DFT results

formula  symmetry  system  theory  remark  result  measured
LiSb₃O₄Cl₂  Amm2, no. 38  biaxially strained by +3% in the (100) plane  vdW-DF3-opt2  -  mean atomic volume 17.4 A^3/atom  -
Cu₈Se₃O  F-43m, no. 216  -  MACE-MPA-0+D3(BJ) (machine-learned potential)  -  ω_max(Γ) of the simulation cell 456.4 cm^-1  -
Fe₇Al₂  P-3m1, no. 164  P = 9 GPa  PBEsol  -  density of states N(E) averaged over approximately E_F ± 0.2 eV 0.943 states/eV per atom; spin polarisation near the Fermi level -5.05 %; maximum spin magnetic moment on a single atom 2.215 μ_B  -
lutetium monoxide (LuO)  P6₃/mmc, no. 194  fixed ScO cell  r2SCAN  -  computed band gap E_g 0.00 eV  -
platinum digermanide (PtGe₂)  Fm-3m, no. 225  fixed PtSn₂ cell  HSE06  without LO-TO splitting  highest optical phonon frequency at Γ 88 cm^-1  -
Mg₂ZrO₄  Imma, no. 74  -  HLE16  doubtful  orientationally averaged effective hole mass (harmonic average) 2.327 m_e  -
Ni₂AuSn₂  P3m1, no. 156  P = 12 GPa  BLYP  -  density of states N(E) averaged over approximately E_F ± 0.2 eV 0.420 states/eV per atom  -
barium hexafluoropalladate (BaPdF₆)  Fm-3m, no. 225  -  WC  -  mean atomic volume 22.0 A^3/atom  -
La₄Al₃PtGe₄  C2, no. 5  -  BEEF-vdW  -  density of states N(E) averaged over approximately E_F ± 0.4 eV 0.486 states/eV per atom; E_mix (ref. LaAlGe and LaPtGe, both I41md) 3.614 meV/atom  -
titanium(II) sulfide (TiS)  P-6m2, no. 187  shear strain of +0.75% between the [1-100] and [0001] directions  r2SCAN-L  -  density of states N(E) averaged over approximately E_F ± 0.2 eV 0.180 states/eV per atom; Fermi velocity averaged over the Fermi surface 2.227 10⁵ m/s; ΔE vs. the undeformed cell 0.353 meV/atom; shearing stress 1.035 GPa  -
KLi₂PS₄  I-42m, no. 121  -  r2SCAN  -  mean atomic volume 21.4 A^3/atom  -
wurtzite boron phosphide  -  [11-20] axis strained uniaxially by +0.8%  GFN1-xTB (tight binding)  -  lowest zone-center optical phonon frequency (negative if imaginary) 191.2 cm^-1  -
ErMnCo₄  F-43m, no. 216  -  HSE06  -  density of states N(E) averaged over approximately E_F ± 0.2 eV 0.337 states/eV per atom; spin polarisation near the Fermi level -3.23 %; maximum spin magnetic moment on a single atom 4.070 μ_B  -
Ti₂NbAl₃  P-3m1, no. 164  -  r2SCAN  -  room-temperature resistivity 40.5 uOhm cm  -
LiBiTe₂  R-3m, no. 166  -  PET-OMAD-S (machine-learned potential)  -  Hill shear modulus 17.27 GPa; Hill Young's modulus E_H 43.65 GPa; stiffness matrix element C11 59.90 GPa; stiffness matrix element C12 19.85 GPa; stiffness matrix element C13 20.72 GPa; stiffness matrix element C33 39.36 GPa  -
ScGe₂BiSe₅  P3m1, no. 156  -  rev-vdW-DF2  -  mean atomic volume 25.1 A^3/atom  -
Fe₂Ge  P6₃/mmc, no. 194  -  MS1  -  density of states N(E) averaged over approximately E_F ± 0.2 eV 0.739 states/eV per atom; spin polarisation near the Fermi level -47.27 %; maximum spin magnetic moment on a single atom 2.401 μ_B  -
Cd₃Sc₃As₃Se₂S  Cm, no. 8  -  r2SCAN  -  D_calc 4.389 g/cm^3; mean nearest-neighbour distance 2.584 Å; a 7.445 Å; lattice constant b 12.90 Å; lattice parameter c 7.414 Å; lattice angle β of the conventional cell 109.5 °  -
CuIn  P6/mmm, no. 191  -  r2SCAN  -  room-temperature resistivity 8.7 uOhm cm  -
Li₆AsO₅I  F-43m, no. 216  -  vdW-DF2  -  K_0 53 GPa  -
Ga6Se5S  P3m1  +0.8% uniaxial strain along [1-100]  r2SCAN+D3(BJ)  -  lowest zone-center optical phonon frequency (negative if imaginary) 15.48 cm^-1  -
Ga2BiAsO8  Cmmm  -  r2SCAN+D4  -  orientationally averaged effective hole mass (harmonic average) 1.528 m_e  -
RbLiSnCl₆  P312, no. 149  +1.6% equibiaxial strain in (0001), other strain components zero  HSE06  without LO-TO splitting  highest optical phonon frequency at Γ 313 cm^-1  -
CaGa₂TiO₆  R3, no. 146  -  GW (G0W0 from HSE06)  -  computed band gap E_g 5.80 eV  -
RbMgAgTe2  I-4m2  -0.5% uniaxial strain along [001]  PBEsol  -  lowest zone-center optical phonon frequency (negative if imaginary) 47.30 cm^-1; one-third of the trace of the high-frequency dielectric tensor 6.369; n_avg (long-wavelength limit, mean over directions) 2.524  -
ZnCdSSe  Cm, no. 8  P = 1.5 GPa  evGW@r2SCAN  -  computed smallest direct gap 2.656 eV  Cd0.5Zn0.5S0.5Se0.5 (wurtzite, P63mc): band gap = 2.43 eV (film, 300 K, optical transmission)
Sc₃In₂GaN₆  P-3m1, no. 164  -  PBEsol  -  mean atomic volume 11.3 A^3/atom  -
GaBiS  C2/m, no. 12  -  rVV10  -  density of states N(E) averaged over approximately E_F ± 0.4 eV 0.083 states/eV per atom; ω_max(Γ) of the simulation cell 276.2 cm^-1  -
Ta3TeS  Cmcm  -  LDA  -  computed band gap E_g 0.00 eV  -
Sn₃Ge₄C  P3m1, no. 156  [0001] axis strained uniaxially by -1%  PBEsol  -  mean atomic volume 23.7 A^3/atom  -
Ca₃AgMg₂  P4/mmm, no. 123  -  r2SCAN  -  density of states N(E) averaged over approximately E_F ± 0.2 eV 0.790 states/eV per atom; intraband plasma frequency ω_p (isotropic average) 5.399 eV; Drude plasma frequency for light polarized in the basal plane 5.441 eV; c-axis Drude plasma frequency 5.316 eV; ⟨ρλ⟩ (orientational average) 11.88 10⁻¹⁶ Ω m²; (ρλ)_ab 11.65 10⁻¹⁶ Ω m²  -
BaPdZn₃  I4mm, no. 107  -  PBEsol  -  lowest zone-center optical phonon frequency (negative if imaginary) 59.64 cm^-1  -